Simulation summary

compound & symmetry & experiment & theory & average volume per atom [A^3/atom] \\
\hline
tetragonal ordered Cs0.5Rb0.5Au & P4/mmm, no. 123 & - & PBE & 39.2 \\
CsPb2I5 & Cmmm & - & r²SCAN+rVV10 & 46.3 \\
tetragonal Rh2FeO6 & P42/mnm, no. 136 & - & r²SCAN+U & 10.4 \\
Hf4SiAsTe3 & R3m & - & r²SCAN+rVV10 & 23.8 \\
orthorhombic Bi2GaNaRb2 & Ibam, no. 72 & - & PBE & 38.4 \\
triclinic Zr2Te3Cl4 & P1, no. 1 & - & r²SCAN+rVV10 & 30.7 \\
Fr3Ra2SbBr4 & P4/mmm & - & r²SCAN+rVV10 & 40.2 \\
tetragonal InCu2AgBa4O8 & I4/mmm, no. 139 & - & r²SCAN & 16.5 \\
rhombohedral Cu3K2RbP2 & R-3m, no. 166 & - & r²SCAN & 23.7 \\
cubic chromic fluoride & Fd-3m, no. 227 & - & r²SCAN & 16.4 \\
orthorhombic Rh2Al4Cs3F21 & C2221, no. 20 & - & r²SCAN+rVV10 & 14.5 \\
tetragonal LiTeF5 & P4/n, no. 85 & - & r²SCAN+D4 & 13.5 \\
monoclinic AlZnNaN2 & P21/m, no. 11 & - & r²SCANh & 11.9 \\
zeta-vanadia & - & V2O5 (Pmmn): volume 12.65 Å³/atom (diffraction) & r²SCAN+U & 12.5 \\
trigonal PbCs2F6 & P-3m1, no. 164 & - & HSEsol & 19.5 \\
tetragonal MgBaLi3 & I4mm, no. 107 & - & r²SCAN & 31.5 \\